Calculated properties

1. Mo₂Rh₂Cu (I4mm, no. 107): r2SCAN meta-GGA density of electronic states g(E) within roughly 0.2 eV on either side of the Fermi level 0.734 states/eV per atom
2. BaMnSb₂ (I4/mmm, no. 139), -1.2% (001) biaxial strain: GGA-PBE (remark: not the ground state) density of electronic states g(E) within roughly 0.2 eV on either side of the Fermi level 0.773 states/eV per atom, DOS spin polarization near EF -26.78 %, largest local magnetic moment (spin contribution) 3.851 μ_B, elastic strain energy 2.076 meV per atom, average in-plane stress (tensile positive) -0.913 GPa [measured: BaMnSb2 (I4/mmm): ordered moment = 3.95 μB (for Mn, at 4 K, by neutron diffraction, on a single crystal)]